Simulation summary

AlB2N3 (P3m1), under biaxial strain of -1% in the (11-20) plane
functional: PBE0
computed smallest direct gap: 6.471 eV

RbAgBr2 (P4/nmm)
functional: DD-r2SCANH
computed smallest direct gap: 4.999 eV

calcium magnesium nitride (P-3m1), -2.25% [0001] uniaxial strain
functional: LDA
computed smallest direct gap: 2.250 eV
measured: unstrained CaMg2N2 (trigonal P-3m1): band gap = 3.2 eV (powder, 300 K, diffuse reflectance)

Mg2HgZn2Te5 (I-4m2), at a pressure of 1.5 GPa
functional: HSE
computed smallest direct gap: 1.962 eV

Ba3SrAg4Se6 (Cm)
functional: HSE
computed smallest direct gap: 1.989 eV

Sb4S3SeTe2 (R3m), shear strain of +5.4% between the [11-20] and [1-100] directions
functional: N12-SX
computed smallest direct gap: 0.412 eV

MgZnGa4O8 (R3m)
functional: r2SCAN+D3(BJ)-ATM
computed smallest direct gap: 2.887 eV
measured: Zn0.5Mg0.5Ga2O4 (alloy, spinel, Fd-3m): optical gap = 4.75 eV (single crystal, pseudo-direct, optical absorption)

CsHO (Cmc2_1), in the unit cell of FrHO
functional: DD-r2SCANH
computed smallest direct gap: 7.294 eV

Cs2NaRhF6 (Fm-3m), under biaxial strain of +4.5% in the (001) plane
functional: HSE
computed smallest direct gap: 4.345 eV

Ag2Na3H5 (C2/m), in the unit cell of K2Na3H5
functional: HSE
computed smallest direct gap: 2.430 eV

lead(IV) oxide (Pnnm), at a pressure of 3 GPa
functional: WC
computed smallest direct gap: 0.417 eV

Cd2Hg2SeTe3 (P3m1)
functional: HSE
computed smallest direct gap: 0.259 eV

BSi2P (I-42d)
functional: HSE
computed smallest direct gap: 1.025 eV

Sr3Ag2Mg2P4 (P-3m1)
functional: HSEsol
computed smallest direct gap: 1.369 eV

Rb2Sr2AsSb (P4mm)
functional: r²SCAN
computed smallest direct gap: 1.520 eV

Sr4As2ClBr (P2/m)
functional: HSE
computed smallest direct gap: 2.054 eV

Cs2CaCd2Te4 (C2/m)
functional: WC
computed smallest direct gap: 1.466 eV

InGaAl4N3P3 (Cm), ε = +3% along [100], all other strain components zero
functional: HSE
computed smallest direct gap: 0.963 eV
energy relative to the unstrained cell: 9.166 meV/atom
uniaxial stress, positive in tension: 6.110 GPa

ScNaTe2 (P-42_1m), in the unit cell of ScAgTe2
functional: HSE
computed smallest direct gap: 1.269 eV

rhombohedral potassium niobium oxide (R3m)
functional: GW (G₀W₀@PBE)
computed smallest direct gap: 4.576 eV

Be2Hg2STe3 (Pmm2), under biaxial strain of -3% in the (001) plane
functional: WC
remark: doubtful: the gap is so narrow that the bands may be crossed or inverted
computed smallest direct gap: 0.046 eV

CsAcTeSe (R3m), ε = +1% along [11-20], all other strain components zero
functional: HISS
computed smallest direct gap: 3.318 eV

lithium fluoride (P6_3/mmc)
functional: HSE
computed smallest direct gap: 9.881 eV
measured: LiF (rock salt, Fm-3m): band gap = 13.7 eV (mostly low-temperature values)

GaAl2P3 (P3m1), at 2 GPa
functional: DD-PBE0
computed smallest direct gap: 2.940 eV

AuCuGa2O4 (P-6m2)
functional: HSE
computed smallest direct gap: 2.946 eV

NaLuAs2O6 (R3)
functional: HISS
computed smallest direct gap: 2.864 eV

Pb6CdSe7 (I4/mmm)
functional: r2SCAN+rVV10
computed smallest direct gap: 0.716 eV

In2Hf2O7 (C2/m), in the unit cell of Sc2Hf2O7
functional: HSE
computed smallest direct gap: 4.497 eV

La2CN2O2 (P-3m1)
functional: B3LYP
computed smallest direct gap: 5.389 eV

BeZn2CdSe4 (P-42m)
functional: PBEsol+D3(BJ)
computed smallest direct gap: 1.313 eV

MgZn3S4 (P-4m2)
functional: WC
computed smallest direct gap: 2.268 eV
measured: Zn0.75Mg0.25S (alloy, P63mc): band gap = 3.95 eV (film, 300 K, optical transmission)

In2SeS (Cm), -1% [010] uniaxial strain
functional: HSE06+D3(BJ)
computed smallest direct gap: 2.217 eV